Computed values

## aluminium nitride (AlN), at 20 GPa
DFT (PBEsol) results
relative volume change: -8.093 %

## rhombohedral Y2B [R-3m, rhombohedral]
r2SCAN+rVV10 results
volume: 25.6 A^3/atom

## wurtzite boron monophosphide, +2% biaxial strain in the (0001) plane
GFN1-xTB (tight binding) results
energy difference ΔE with respect to the unstrained lattice: 12.21 meV/atom
average in-plane normal stress (+ tensile, − compressive): 7.846 GPa

## rutile tin(IV) oxide [P42/mnm, tetragonal], at 1.5 GPa
GLLB-SC results
calculated smallest valence-to-conduction band gap at the same k-point: 3.093 eV
experiment: SnO2 (tetragonal, P42/mnm) at ambient pressure: band gap = 3.6 eV

## In [I4/mmm], +3% uniaxial strain along [100], other dimensions held
DFT (PBEsol) results
bulk resistivity at room temperature: 9.6 μΩ-cm
experiment: unstrained In (I4/mmm): resistivity = 8.37 μΩ cm (293 K, handbook value)

## hawleyite (cadmium monosulfide), -2.25% biaxial strain in the (111) plane, other dimensions held
DFT (LDA) results
calculated energy band gap: 1.24 eV
experiment: unstrained CdS (zincblende, F-43m): band gap = 2.4 eV (300 K, direct)

## cubic Rh6TiTa [Fm-3m, cubic]
DFT (PBEsol) results
longitudinal sound speed in the polycrystalline material: 6.256 km s⁻¹
transverse wave speed c_T in a polycrystalline solid: 3.576 km s⁻¹
Debye temperature (elastic): 491.1 K

## Hf4CN3 [Pm-3m]
DFT (PBEsol) results
bulk modulus B: 283 GPa

## trigonal MoVCSi [P3m1, trigonal]
MACE-MPA-0 (machine-learned potential) results
lowest q = 0 optical phonon frequency ν_opt (minus sign if imaginary): 150.6 1/cm

## rock-salt rubidium fluoride [Fm-3m, cubic], at 1 GPa
DFT (PBEsol) results
bulk modulus B: 34 GPa
experiment: RbF (rocksalt, Fm-3m) at ambient pressure: bulk modulus = 26.2 GPa (293 K)

## Cu2As [P4/nmm]
DFT (PBEsol) results
bulk modulus B: 127 GPa

## rhombohedral CsO3Cl [R3m, rhombohedral], on the lattice of RbO3Cl
hybrid DFT (HSE06) results
calculated energy band gap: 6.70 eV